AM05 run on Bi₂Au₃NaKCs [R3m] finished: calculated bandgap energy = 0.5 eV
DFT-HSE06 run on AuBa [R3̄m], using the BaIr cell parameters (remark: without LO-TO splitting) finished: maximum zone-center phonon frequency (no LO-TO splitting) = 128 cm^-1
DFT-HSE06 run on TiK₂Cl₂I₄ [C2/m] finished: volume = 37 Å³/atom
WC run on AgKCsSb [P2₁/m] finished: calculated bandgap energy = 1.1 eV
HSE12s run on Sc₃Ca [P6̄m2] finished: average DOS within approximately ±0.2 eV of the Fermi level = 1.365 states/eV per atom, mean carrier speed at the Fermi energy = 1.680 10⁵ m/s
Stillinger-Weber (force field) run on zinc-blende mercury(II) selenide [F4̄3m], -0.5% uniaxial strain parallel to [111] (remark: without LO-TO splitting) finished: maximum zone-center phonon frequency (no LO-TO splitting) = 217 cm^-1 [measured: unstrained HgSe (F-43m): highest zone-centre phonon 133 cm⁻¹ (90 K, Raman scattering)]
DFT-HSE06 run on YHfZr2 [Cmmm] finished: calculated bandgap energy = 0.0 eV
GFN1-xTB (tight binding) run on Si₂CN₄ [Aea2], under +0.75% shear between [001] and [100] finished: total energy per atom referenced to zero strain = 0.138 meV atom⁻¹, τ = 0.412 GPa
DFT-PBEsol run on CuFr₂F₅ [P4/mmm] (remark: doubtful) finished: lowest zone-center optical phonon frequency (negative if imaginary) = 41.78 cm^-1
r2SCAN+SOC run on LaAcCs₂Se₄ [P2/m] finished: hole eff. mass (directional harmonic avg.) = 0.646 m₀
DFT-HSE06 run on MnTaRb₂F₆ [Fm3̄m] finished: largest local spin magnetic moment μ_spin = 4.444 μB
DFT-r2SCAN run on IrRbSe₂ [R3m] finished: hole eff. mass (directional harmonic avg.) = 0.919 m₀